Simulation summary

compound & space group & case & observed & method & remark & result \\
\hline
TaRhO$_4$ & I4$_1$md & - & - & DFT-r2SCAN & - & calculated E$_{gap}$ 1.32 eV \\
VZr$_{27}$Te$_{26}$ & P-6m2 & - & - & DFT-PBEsol & - & D$_{calc}$ 7.72 g/cm^3; signed distance to the hull of all other phases (positive above) 74 meV per atom; density of states at the Fermi level 0.28 per eV per atom \\
HgGd$_2$ & P6$_3$/mmc & - & - & r2SCAN+rVV10 & - & magnetization M 0.00 μB per atom \\
Sr2BeN2 & I4/mmm & neutral N vacancy, N-rich & - & DFT-r2SCAN & - & defect formation enthalpy ΔH$_f$ 3.15 eV \\
HfTe$_7$S$_8$O$_{32}$ & P1 & - & - & DFT-HSE06 & - & calculated E$_{gap}$ 4.22 eV \\
YPb2 & P6/mmm & - & - & DFT-r2SCAN & - & magnetization M 0.00 μB per atom \\
MgPd16Si15 & Cm & - & - & DFT-r2SCAN & - & average volume per atom 14.9 Å³/atom \\
pseudowollastonite-type SrGeO$_3$ & - & P interstitial & - & the study of a defect (r2SCAN, against HSE06's band edges) & - & defect formation energy E$_f$ (E$_F$ at midgap, most favorable chemical potentials) 4.34 eV; midgap interstitial formation energy E$_{form}$ relative to the elemental phase 1.29 eV \\
orthorhombic SiSe$_2$ & - & - & volume 28.28 Å³/atom (diffraction) & r2SCAN+D4 & - & average volume per atom 28.4 Å³/atom \\
ZnNiGd(210) surface & Pnma & - & - & DFT-r2SCAN & on (210), next to Gd and Ni & r2SCAN dissociative adsorption energy of H$_2$S (adjacent fragments) -2.40 eV \\
Zn$_8$Ge$_8$Sb$_{15}$N & C2 & - & - & HSEsol & - & magnetization M 0.00 μB per atom \\
W$_2$CuLi$_2$O$_8$ & P-1 & - & - & r2SCAN+U & - & calculated smallest direct gap 2.38 eV \\